Formula; Symmetry; Case; Theory; Remark; Result; expt.
Sc3TaCo4; #123; ε_biax = +2% in the (001) plane; PBEsol; -; "DOS near EF (about ±0.2 eV) 0.965 states/eV per atom; strain energy per atom 7.759 meV/atom; mean in-plane normal stress in the tension-positive convention 4.208 GPa"; -
dimagnesium titanate; #74; pressurized to 16 GPa; HSE12; -; calculated band-gap energy 5.76 eV; -
WIr2Co; #38; -; rVV10+SOC; -; "DOS near EF (about ±0.2 eV) 0.682 states/eV per atom; largest single-site spin moment (m_max) 0.642 μ_B; maximum on-site orbital magnetic moment (absolute value) 0.036 μ_B"; -
TlIrCrO6; #149; -; r2SCAN; doubtful: the run may have ended in a false, metastable or unconverged electronic or spin state; near-EF spin polarization 25.50 %; -
Fe6C3N2; #166; in the unit cell of Al6C3N2; r2SCAN; -; calculated band-gap energy 0.00 eV; -
zinc-blende Si0.5Sn0.5; -; -; SCAN0; -; average volume per atom 26.6 Å^3/atom; -
RbKMgSnTe4; #93; -; MACE-MPA-0 (machine-learned potential); -; "transverse sound velocity vt of the polycrystalline aggregate 1.339 km s⁻¹; elastic-constant Debye temperature TD 134.9 K"; -
Nb2ReS6; #8; -; r²SCAN+D3(BJ); -; E_f -1.17 eV atom⁻¹; -
Ti2ZrMoSe8; C2/m; -; rVV10; without LO-TO splitting; ω_max(Γ) 272 cm^-1; -
Mn2CoAl2B2; Cmmm; -; PBEsol; -; E_f -0.54 eV atom⁻¹; -
Zr2Ir3CuSi4; #115; -; HSE06; -; "stiffness matrix element C33 273.1 GPa; stiffness matrix element C44 74.70 GPa; νH 0.386; longitudinal wave velocity of the polycrystalline aggregate 5.219 km s⁻¹; transverse sound velocity vt of the polycrystalline aggregate 2.246 km s⁻¹; elastic-constant Debye temperature TD 303.4 K"; -
scheelite gadolinium orthotantalate; -; -; r2SCAN; -; average volume per atom 12.8 Å^3/atom; GdTaO4 (P2/c): volume 12.61 Å³/atom (diffraction)
Ba2SrRuS6; #148; -; PBEsol; -; E_f -1.15 eV atom⁻¹; -
V2Bi5O12; #12; moments aligned ferromagnetically; r2SCAN; -; "lattice parameter a 12.59 Å; lattice parameter b 5.928 Å; lattice parameter c 7.483 Å; calculated density 8.324 g/cc; average distance from each atom to its closest neighbor 2.103 Å; lattice angle β of the conventional cell 107.0 °"; -
elemental nitrogen; #194; ε_biax = -2% in the (0001) plane; PET-OMat-S+D3(BJ) (machine-learned potential); -; "strain energy per atom 0.440 meV/atom; mean in-plane normal stress in the tension-positive convention -0.198 GPa"; -
Co4NiVS8; R3m; -; r²SCAN+rVV10; -; largest single-site spin moment (m_max) 2.125 μ_B; -
SnSSe; #24; -; PBEsol; -; E_f -0.29 eV atom⁻¹; -
AgIn; P4mm; started as Cmm2; PBEsol+D3(BJ); doubtful: it includes the strain energy of another functional's geometry; total-energy difference E − E_P4mm -1.24 meV/atom; -
cubic perovskite sodium metatantalate; -; -; PBEsol+SOC; doubtful; direction-averaged hole mass mh (harmonic mean) 1.607 m_e; -
ordered Nb3In0.25Al0.75; #47; -; PBEsol; -; DOS near EF (about ±0.4 eV) 1.200 states/eV per atom; -
Rh5PtAl6; #65; -; r2SCAN; -; elastic-constant Debye temperature TD 461.2 K; -
Ni2AuSn; #216; -; PET-OMat-S (machine-learned potential); -; E_f 0.03 eV atom⁻¹; -
V5Se2; #139; -; vdW-DF; -; DOS near EF (about ±0.2 eV) 0.969 states/eV per atom; -
Cu4HgSn; #12; -; PET-MAD-S 1.6 (machine-learned potential); -; E_f 0.13 eV atom⁻¹; -
Sr2Pb3O8; #12; -; PBEsol; -; E_f -1.65 eV atom⁻¹; -
La2Fe17; #166; ε_biax = -2% in the (0001) plane; MACE-MPA-0 (machine-learned potential); -; "strain energy per atom 7.026 meV/atom; mean in-plane normal stress in the tension-positive convention -3.967 GPa"; -
Ge2Ga2Te5; #164; -; rev-vdW-DF2; -; calculated band-gap energy 0.00 eV; -
Y2Pt6Al; #12; ε_biax = -0.75% in the (001) plane; PBEsol; -; average volume per atom 17.5 Å^3/atom; -
CoFe; #164; -; PBEsol; not the ground state; "DOS near EF (about ±0.2 eV) 1.364 states/eV per atom; average Fermi velocity 2.726 10⁵ m/s; near-EF spin polarization 3.58 %; largest single-site spin moment (m_max) 1.230 μ_B"; CoFe (Pm-3m): ordered moment 2.9 μB (for Fe, ordered alloy, neutron diffraction and magnetometer)
ordered Sn0.375Ge0.625Se0.25Te0.75; #8; -; TASK; doubtful: the gap is so narrow that the bands may be crossed or inverted; calculated band-gap energy 0.13 eV; -
Cs3LuF6; #225; in the unit cell of Cs3ScF6; HSE06; -; calculated minimum direct band gap 7.796 eV; -
KNbO3; Pm-3m; at 4 GPa; PBEsol; doubtful; direction-averaged hole mass mh (harmonic mean) 1.423 m_e; -